Task: estimate the PET-OMat-S (machine-learned potential) result for S₂SeTe₃Zn₆ in No. 157.
Answer: volume 25.4 Å³ per atom

Q: What does DFT (PBEsol) give for LiMnSeTe in No. 8 (-1.5% strain applied along the [100] axis)?
A: The volume is 24.0 Å³ per atom.

Task: estimate the DFT-LDA result for ilmenite-type lithium tantalate.
Answer: volume 10.7 Å³ per atom
In the lab, LiTaO3 (R3c) shows a volume of 10.56 Å³/atom (diffraction).

Task: estimate the PET-OMat-S (machine-learned potential) result for olivine lithium iron phosphate (under biaxial strain of +1.6% in the (100) plane) (remark: not the ground state).
Answer: volume 11.0 Å³ per atom
Experiment gives unstrained LiFePO4 (Pnma) a volume of 10.41 Å³/atom (diffraction).

Q: What does CHGNet 0.3.0 (machine-learned potential) give for cubic cesium lead bromide in No. 221 (+1.2% strain applied along the [110] axis)?
A: The volume is 43.9 Å³ per atom.
Experimentally, unstrained CsPbBr3 (Pm-3m) has a volume of 40.45 Å³/atom (diffraction).

Q: What does SevenNet-l3i5 (machine-learned potential) give for O₆Sr₄Zr in No. 167?
A: The volume is 16.3 Å³ per atom.

Task: estimate the SevenNet-l3i5 (machine-learned potential) result for Na2Nb2O3Se3 in R3.
Answer: volume 18.5 Å³ per atom

Q: What does DFT-LDA give for tetradymite-type Sb₂SeTe₂ (+2.4% strain applied along the [0001] axis)?
A: The volume is 29.9 Å³ per atom.
Experimentally, unstrained Sb2SeTe2 (R-3m) has a volume of 30.32 Å³/atom (302 K, diffraction).

Q: What does WC give for SnSi4 in Cm (-0.5% biaxial strain in the (010) plane)?
A: The volume is 22.6 Å³ per atom.

Q: What does PBE+D3(BJ) give for MoS₃Se₃W₂ in No. 8 (under biaxial strain of -0.8% in the (001) plane)?
A: The volume is 18.3 Å³ per atom.

Task: estimate the SevenNet-l3i5 (machine-learned potential) result for PtSi₃Ti₄ in No. 6 (+1.5% strain applied along the [001] axis).
Answer: volume 15.8 Å³ per atom

Task: estimate the r2SCAN meta-GGA result for Fe₂NiPt in No. 47.
Answer: volume 12.6 Å³ per atom